LaTaO4 (P-4m2) by PBEsol => volume 12.3 Å³/atom; vs experimental value: LaTaO4 (Cmc21): volume = 13.72 Å³/atom (diffraction)
ZnS (P6$_{3}$mc) by PBEsol => volume 19.2 Å³/atom; vs experimental value: volume = 19.78 Å³/atom (16-layer polytype, diffraction)
ordered Hf$_{1.5}$Zr$_{1.5}$Al$_{3}$C$_{5}$ (P3m1), +3% (11-20) biaxial strain by PET-OMAD-S (machine-learned potential) => volume 12.4 Å³/atom
MgCuAl2 (Cmcm) by PET-OMAD-S (machine-learned potential) => volume 16.2 Å³/atom; vs experimental value: volume = 16.55 Å³/atom (diffraction)
SmO (Fm-3m), at 6 GPa by LAK => volume 15.9 Å³/atom; vs experimental value: SmO (Fm-3m) at ambient pressure: volume = 15.52 Å³/atom (diffraction)
InAl$_{3}$AsBi$_{3}$ (Cm), +1.2% (001) biaxial strain by r2SCAN => volume 31.4 Å³/atom
MgTiO$_{3}$ (P4mm) by r2SCAN => volume 12.4 Å³/atom; vs experimental value: MgTiO3 (R-3): volume = 10.25 Å³/atom (diffraction)
AlP (P-6m2) by PBE => volume 16.9 Å³/atom
CsLuSeTe (Pmm2) by PBE => volume 47.2 Å³/atom
GeSi3O8 (P3) by PBE => volume 16.7 Å³/atom
Ca2BiTaO6 (Pmm2) by rev-vdW-DF2 => volume 16.5 Å³/atom
ordered Sn$_{0.75}$Ge$_{0.25}$O$_{2}$ (P3m1) by rigid-ion Morse (force field) => volume 26.7 Å³/atom
wurtzite ZnTe (P63mc), -1.5% biaxial strain in the (0001) plane by PBEsol => volume 27.4 Å³/atom; vs experimental value: unstrained ZnTe (P63mc): volume = 27.59 Å³/atom (diffraction)
VS$_{2}$ (P-3m1) by PBE+D3(BJ) => volume 16.0 Å³/atom
ZrGeSi$_{2}$O$_{8}$ (Pm) by PET-OMAD-S+D3(BJ) (machine-learned potential) => volume 9.3 Å³/atom
ordered PtNiGe$_{0.75}$Si$_{1.25}$ (Pm) by PBEsol => volume 13.9 Å³/atom
ordered Mg$_{0.75}$Zn$_{0.25}$O (C2/m), -1.2% (001) biaxial strain by PET-OMAD-S+D3(BJ) (machine-learned potential) => volume 9.1 Å³/atom
Au$_{12}$Sn$_{3}$Sb (Pmm2) by PBEsol => volume 18.6 Å³/atom
Co$_{3}$PdSi$_{4}$ (R3) by PBEsol => volume 11.4 Å³/atom
AgCd (Pm-3m) by PBEsol+D3(BJ) => volume 17.1 Å³/atom; vs experimental value: volume = 18.46 Å³/atom (diffraction)
ordered Hf$_{0.5}$Ti$_{1.5}$NbN$_{3}$ (P3m1), pressurized to 6 GPa by CHGNet 0.3.0 (machine-learned potential) => volume 10.2 Å³/atom
Cu2BaO2 (I41/amd) by MACE-MPA-0 (machine-learned potential) => volume 16.9 Å³/atom; vs experimental value: volume = 16.48 Å³/atom (diffraction)
CaMnAsBr (Pmm2) by PBEsol (remark: not the ground state) => volume 23.5 Å³/atom
Mg$_{4}$YNbO$_{8}$ (I-4) by SevenNet-l3i5 (machine-learned potential) => volume 14.7 Å³/atom
rock-salt LaAs (Fm-3m) by PET-MAD-S 1.6 (machine-learned potential) => volume 29.1 Å³/atom; vs experimental value: volume = 28.72 Å³/atom (diffraction)
ordered LiCd$_{0.5}$Zn$_{0.5}$F$_{3}$ (R3) by SevenNet-0 (machine-learned potential) => volume 11.8 Å³/atom
Ru3NiSi8 (R-3m) by PBE => volume 14.9 Å³/atom
Ga2Te3 (Cc) by LDA => volume 29.5 Å³/atom
ScAlO3 (C2/m), -2% uniaxial strain along [010] by rigid-ion Morse (force field) => volume 10.3 Å³/atom; vs experimental value: unstrained ScAlO3 (Pnma): volume = 9.30 Å³/atom (293 K, diffraction)
ZrSiC2 (P3m1), P3m1 order with 12% unlike pairs by MACE-MPA-0 (machine-learned potential) => volume 13.5 Å³/atom
cubic BaTiO3 (Pm-3m), started as Pmmm by r²SCAN+rVV10 => volume 12.7 Å³/atom; vs experimental value: volume = 12.87 Å³/atom (diffraction)
Ba$_{2}$YTaO$_{6}$ (P4/mmm), under uniaxial strain of -2% in the [110] direction by CHGNet 0.3.0 (machine-learned potential) => volume 15.5 Å³/atom